First-principles data

Q: What does DFT-r2SCAN give for Ra2BaLaPd4 [Pmm2]?
A: The G-modulus is 14 GPa and the modulus of elasticity is 37 GPa.

Q: What does DFT-r2SCAN give for Rb2TeO4 [C2/m]?
A: The G-modulus is 9 GPa and the modulus of elasticity is 26 GPa.

Task: estimate the r2SCAN+rVV10 result for elpasolite Cs2LiLuCl6.
Answer: G-modulus 15 GPa and modulus of elasticity 39 GPa

In experiments on Ag3Sn (Pmmn), the Young's modulus is 75 GPa (nanoindentation).
Q: What does r2SCAN+rVV10 give for orthorhombic Ag3Sn?
A: The G-modulus is 29 GPa and the modulus of elasticity is 80 GPa.

Q: What does DFT-r2SCAN give for ErNi4Ir [P6/mmm]?
A: The G-modulus is 85 GPa and the modulus of elasticity is 220 GPa.

Task: estimate the DFT-r2SCAN result for FeCoPt [Imm2].
Answer: G-modulus 73 GPa and modulus of elasticity 197 GPa

Q: What does r2SCAN+rVV10 give for chalcopyrite MgSiAs2 [I-42d]?
A: The G-modulus is 32 GPa and the modulus of elasticity is 82 GPa.

Task: estimate the r2SCAN+rVV10 result for HfTe [P4/nmm].
Answer: G-modulus 38 GPa and modulus of elasticity 92 GPa